{"formula": "WSeS", "sg": "P-3m1, trigonal", "xc": "r2SCAN+D4", "E_exf [meV/Å^2]": 20.7, "E_exf (no vdW term) [meV/Å^2]": 3.9}
{"formula": "Ag2HgGeTeSe3", "sg": "Cm, monoclinic", "xc": "r2SCAN+rVV10", "crystallographic density D_x [g/cm3]": 6.51, "E_compound − E_competing phases [meV atom⁻¹]": 31, "cohesive energy [eV/atom]": 2.89}
{"formula": "Bi8ZrSi7O28", "sg": "Cm, monoclinic", "xc": "r2SCANh", "bandgap calculated with spin–orbit coupling (SOC) [eV]": 2.96, "crystallographic density D_x [g/cm3]": 6.43, "E_compound − E_competing phases [meV atom⁻¹]": 100}
{"formula": "NbRuSb half-Heusler", "xc": "r2SCAN", "volume per atom [Å3/atom]": 19.5}
{"formula": "CdGa2Cl8", "sg": "Pc, monoclinic", "xc": "r2SCAN+rVV10", "crystallographic density D_x [g/cm3]": 3.07, "E_compound − E_competing phases [meV atom⁻¹]": -22, "cohesive energy [eV/atom]": 3.03}
{"formula": "Al2S3", "sg": "Cc", "xc": "r2SCAN", "volume per atom [Å3/atom]": 21.9}
{"formula": "In3O3N", "sg": "R-3m, rhombohedral", "xc": "HSE06", "magnetic moment [μ_B/atom]": 0.00}
{"formula": "CdSiN2", "sg": "Pna2_1, orthorhombic", "xc": "HSEsol", "computed minimum direct energy gap [eV]": 3.47, "crystallographic density D_x [g/cm3]": 6.04, "E_compound − E_competing phases [meV atom⁻¹]": 46}
{"formula": "SrPd2Ag3", "sg": "P6/mmm, hexagonal", "xc": "r2SCAN", "volume per atom [Å3/atom]": 20.2}
{"formula": "Ca7Ce8Re8AgH48", "sg": "F-43m, cubic", "xc": "r2SCAN", "remark": "the magnetic order is undecided", "maximum local magnetic moment [μB]": 0.86, "μ_0M [T]": 0.10, "energy gain of the FM state over the most stable alternative spin configuration [meV per magnetic atom]": 1}
{"formula": "AuIrSe4", "sg": "P2/m", "case": "(11-1) surface", "xc": "r2SCAN+rVV10", "semi-local DFT ionization potential (IP) [eV]": 5.46, "electron affinity at the semilocal level [eV]": 5.28}
{"formula": "Cu2Ga2Te3Se", "sg": "C2, monoclinic", "xc": "r2SCAN+rVV10", "crystallographic density D_x [g/cm3]": 5.92, "E_compound − E_competing phases [meV atom⁻¹]": 12, "cohesive energy [eV/atom]": 3.42}
{"formula": "benitoite-type BaSi4O9", "xc": "r2SCAN", "computed bandgap energy [eV]": 5.04}
{"formula": "KCu7S4", "sg": "P1, triclinic", "xc": "r2SCAN", "magnetic moment [μ_B/atom]": 0.00}
{"formula": "MnP-type PtGe", "sg": "Pnma, orthorhombic", "xc": "r2SCAN", "volume per atom [Å3/atom]": 16.4, "lab value": "volume 16.14 Å³/atom (diffraction)"}
{"formula": "BiZn2VO6", "sg": "P-1, triclinic", "case": "gap: HSE06, wavelength: 589, thickness: 500", "xc": "r2SCAN with spin-orbit coupling, by independent particles and with the shift to HSE06's gap, where absorption reaches 1 per μm", "threshold energy hν for an absorption coefficient of 1 per μm including the spin-orbit interaction [eV]": 4.05}